Simulation summary

Within DFT (PBE), Mn2Ni2N (Cmmm) is found to have a longest Ni bond length in the first coordination shell of 1.931 Å.

Within DFT (PBE), LaYTi2O6 (Fm-3m) (remark: doubtful: it includes the strain energy of another functional's geometry) is found to have a formation enthalpy of -3.0 eV atom⁻¹.

Sc2FeAlO6 (P4/mmm) (at 12 GPa) was studied in DFT (PBE), where its electronic DOS in a window of about ±0.2 eV centered on the Fermi energy equals 0.299 states/eV per atom, its spin polarization near E_F equals -77.71 % and its maximum atom-resolved spin moment equals 1.074 μ_B.

Within r2SCAN+rVV10, a two-dimensional crystal of Bi5SbTe9 (strained +0.5% along both in-plane axes) is found to have a direction-averaged hole mass m_h (harmonic mean) of 0.902 m0.

Within DFT-LDA, IrCu (P-6m2) is found to have a lowest zone-center optical phonon frequency (negative if imaginary) of 108.8 cm-1.

Within DFT (PBEsol), ordered PtGe0.5Si0.5 (Pmc2_1) is found to have a lattice constant a of 3.658 Å, a lattice constant b of 6.012 Å, a cell length c of 5.659 Å, a calculated density of 13.10 g/cm³, an average nearest-neighbour interatomic distance of 2.435 Å and a distance from germanium to the closest atom in its first coordination shell of 2.494 Å.

KCuNbN2 (P-4m2) (+1.6% biaxial (100) strain at constant perpendicular cell length) was studied in DFT (PBE), where its computed VBM–CBM gap equals 0.0 eV.

thallium hexachlorostannate (Fm-3m) (under 1 GPa pressure) was studied in GLLB-SC, where its direction-averaged hole mass m_h (harmonic mean) equals 1.036 m0.

Within DFT (PBEsol), MnCo3PbGa3 (R3) is found to have a lattice constant a of 6.759 Å, a cell length c of 8.408 Å, a calculated density of 9.706 g/cm³, an average nearest-neighbour interatomic distance of 2.435 Å, a distance from lead to the closest atom in its first coordination shell of 2.591 Å and a longest Pb bond length in the first coordination shell of 3.107 Å.

Zr2CN (P4/mmm) ((001) biaxial strain, ε = -2.4%) was studied in DFT (PBE), where its strain perpendicular to the (001) plane equals 1.069 %.

Within DFT (PBEsol), AlVSe4 (I-4) (remark: doubtful: the gap is so narrow that the bands may be inverted) is found to have an electron effective mass m* of 0.70 m0.

Within DFT (PBEsol), macedonite (PTO) ((110) biaxial strain, ε = +2%) (remark: doubtful) is found to have an electron effective mass m* of 0.81 m0.

TiTa (P4/mmm) was studied in DFT (PBEsol), where its electronic DOS in a window of about ±0.2 eV centered on the Fermi energy equals 1.602 states/eV per atom.

cubic perovskite LAO ((111) biaxial strain, ε = +2%) was studied in HSE03, where its computed VBM–CBM gap equals 4.4 eV. In experiments on unstrained LaAlO3 (amorphous), the band gap is 5.6 eV.

Within PET-OMAD-S (machine-learned potential), InNaO (P4/mmm) ((001) biaxial strain, ε = -2.4%) is found to have a ΔE vs. the undeformed cell of 6.463 meV per atom and a mean in-plane stress (negative in compression) of -2.679 GPa.

tin(IV) selenide (I-42d) was studied in r2SCAN meta-GGA, where its volume equals 32 Å3/atom. In experiments on SnSe2 (P-3m1), the volume is 25.64 Å³/atom (diffraction).

Within Stillinger-Weber (force field), Cd4Hg2SeTe5 (P3m1) (-2.4% biaxial strain in the (0001) plane) is found to have a volume of 32 Å3/atom.

MoRu (P-6m2) (under 7.5 GPa pressure) was studied in rSCAN, where its computed VBM–CBM gap equals 0.0 eV. In experiments on Mo0.5Ru0.5 (alloy) at ambient pressure, the band gap is 0 eV (a metal, no gap).

Within HSE06 hybrid DFT, a two-dimensional crystal of chromium trichloride (strained +2% along both in-plane axes) is found to have a maximum atom-resolved spin moment of 3.001 μ_B.

Ni5Au3 (I4/mmm) ((110) biaxial strain, ε = -1%) was studied in EAM (force field), where its ΔE vs. the undeformed cell equals 1.072 meV per atom and its mean in-plane stress (negative in compression) equals -1.338 GPa.

CuPt-ordered InAlP2 (R3m) was studied in GLLB-SC, where its computed VBM–CBM gap equals 2.5 eV. Measurements on In0.5Al0.5P (zincblende random alloy, F-43m) find a smallest direct gap of 2.6 eV (film, low-temperature optical absorption).

Within r2SCAN+rVV10, a sheet of Bi2As2SeTe2S3 is found to have a computed VBM–CBM gap of 0.7 eV.

Within r2SCAN meta-GGA, Ag2AlInTe4 (I-4) is found to have an electron effective mass m* of 0.11 m0.

Y3Si6N11 (P4bm) ((001) biaxial strain, ε = -1%) was studied in DFT (PBEsol), where its volume equals 12 Å3/atom.